PbSnSeTe (Pmn2₁), under 1.5 GPa by TASK → hole effective mass (harmonic mean over directions) 0.229 m_0
AlBP₂ (Pm), +1% axial strain in the [001] direction by DFT-LDA → hole effective mass (harmonic mean over directions) 0.357 m_0
ordered Cs₀.₅Rb₀.₅H (P4/mmm) by DFT (PBEsol) → hole effective mass (harmonic mean over directions) 0.419 m_0, arithmetic mean of the Voigt and Reuss shear moduli 11.21 GPa, Hill-averaged Young's modulus 26.92 GPa, single-crystal elastic constant C11 48.49 GPa, single-crystal elastic constant C12 -2.02 GPa
AlB₂N₂P (P3m1) by DFT (PBEsol) → hole effective mass (harmonic mean over directions) 0.372 m_0
SnPb₂I₆ (P3m1), under biaxial strain of +3% in the (0001) plane by DFT-LDA (remark: doubtful) → hole effective mass (harmonic mean over directions) 1.745 m_0
ordered In₀.₇₅Ga₀.₂₅P (Cm), under biaxial strain of +0.5% in the (100) plane by DFT (PBE) → hole effective mass (harmonic mean over directions) 0.134 m_0, strain-induced change in total energy 0.503 meV/atom, mean in-plane stress (negative in compression) 0.680 GPa
Ti₂HfSiO₈ (C2/m), under biaxial strain of +2% in the (001) plane by mBJ → hole effective mass (harmonic mean over directions) 2.638 m_0
CaSrHf2O6 (Pmm2) by r²SCAN+rVV10 (remark: doubtful) → hole effective mass (harmonic mean over directions) 1.887 m_0
La₂MgO₄ (I4/mmm), under biaxial strain of -0.8% in the (001) plane by DFT (PBE) (remark: doubtful) → hole effective mass (harmonic mean over directions) 1.512 m_0
Zn₅MgO₆ (Cm), under uniaxial strain of -3% in the [100] direction, other dimensions fixed by DFT (PBEsol) → hole effective mass (harmonic mean over directions) 0.588 m_0, strain-induced change in total energy 6.929 meV/atom, longitudinal stress in uniaxial tension (+) or compression (−) -5.943 GPa
Al₄GaBN₆ (P3m1) by DFT (PBEsol) → hole effective mass (harmonic mean over directions) 0.836 m_0
ZrGeSi₂O₈ (P2/m), under biaxial strain of -2% in the (100) plane by DFT (PBE) → hole effective mass (harmonic mean over directions) 1.732 m_0, strain-induced change in total energy 9.699 meV/atom, mean in-plane stress (negative in compression) -7.991 GPa
ordered AlP₀.₅As₀.₅ (R3m) by DFT (PBEsol) → hole effective mass (harmonic mean over directions) 0.275 m_0
ordered Cd₀.₅Zn₀.₅S (P-4m2), under 3 GPa by DFT (PBE) → hole effective mass (harmonic mean over directions) 0.341 m_0
AlBN₂ (P3m1), under biaxial strain of +1% in the (0001) plane by DFT-LDA → hole effective mass (harmonic mean over directions) 0.842 m_0
ordered Cd₂MnS₁.₅Se₁.₅ (P3m1) by r2SCAN meta-GGA → hole effective mass (harmonic mean over directions) 0.442 m_0, largest single-site spin moment (m_max) 4.462 μ_B
KCuTiN2 (P-4m2), +0.5% biaxial strain in the (001) plane by DFT-LDA → hole effective mass (harmonic mean over directions) 1.377 m_0
cubic CsPbBr3 (Pm-3m) by r2SCAN meta-GGA → hole effective mass (harmonic mean over directions) 0.178 m_0 [experimental value: CsPbBr3 (Pnma): hole mass = 0.24 m_e (single crystal, angle-resolved photoelectron spectroscopy)]
Li2TaNbO6 (R3), +1.5% biaxial strain in the (0001) plane by DFT (PBE) → hole effective mass (harmonic mean over directions) 2.005 m_0, strain-induced change in total energy 2.813 meV/atom, mean in-plane stress (negative in compression) 3.060 GPa
GeBi2Te4, sheet, +2% uniaxial strain along a shortest lattice vector, other dimensions held by SCAN → hole effective mass (harmonic mean over directions) 0.524 m_0
MgO (magnesium oxide) (Fm-3m), -2.4% (001) biaxial strain, out-of-plane dimension fixed by DFT (PBE) → hole effective mass (harmonic mean over directions) 0.992 m_0, strain-induced change in total energy 14.28 meV/atom, mean in-plane stress (negative in compression) -10.30 GPa
AlGaScN₃ (P3m1) by DFT (PBEsol) (remark: doubtful) → hole effective mass (harmonic mean over directions) 0.778 m_0
ordered Na₁.₅Li₀.₅O (Pn-3m) by r2SCAN meta-GGA (remark: doubtful) → hole effective mass (harmonic mean over directions) 4.543 m_0
ordered WSe₁.₅Te₀.₅ (P3m1), under 8 GPa by DFT-LDA → hole effective mass (harmonic mean over directions) 0.809 m_0
orthorhombic zinc silicon nitride by PBE+D3(BJ)+U → hole effective mass (harmonic mean over directions) 1.236 m_0
Sn₅CdO₆ (Cm) by rVV10 → hole effective mass (harmonic mean over directions) 1.102 m_0
ordered Ge₀.₅Si₂.₅N₄ (Pm) by DFT (PBE) → hole effective mass (harmonic mean over directions) 1.112 m_0
Zn₂Cd₅SSe₆ (R3m) by DFT (PBEsol) → hole effective mass (harmonic mean over directions) 0.197 m_0
ordered BaHf₀.₂₅Zr₀.₇₅O₃ (Im-3m), +2% (001) biaxial strain, out-of-plane dimension fixed by DFT-LDA (remark: doubtful) → hole effective mass (harmonic mean over directions) 1.191 m_0, strain-induced change in total energy 14.18 meV/atom
ordered W₀.₅Mo₀.₅S₂ (R3m), +3% (0001) biaxial strain, out-of-plane dimension fixed by GFN1-xTB (tight binding) (remark: doubtful: it relaxed to a cell whose proportions differ from the given one's by over 8%) → hole effective mass (harmonic mean over directions) 0.627 m_0, strain-induced change in total energy 19.95 meV/atom, mean in-plane stress (negative in compression) 5.912 GPa
InYN₂ (R-3m) by DFT (PBE) → hole effective mass (harmonic mean over directions) 0.642 m_0, arithmetic mean of the Voigt and Reuss shear moduli 76.38 GPa, Hill-averaged Young's modulus 197.1 GPa, single-crystal elastic constant C11 301.9 GPa, single-crystal elastic constant C12 99.17 GPa
In₃Sc₄N₇ (C2/m), +2% axial strain in the [010] direction by DFT (PBEsol) → hole effective mass (harmonic mean over directions) 0.457 m_0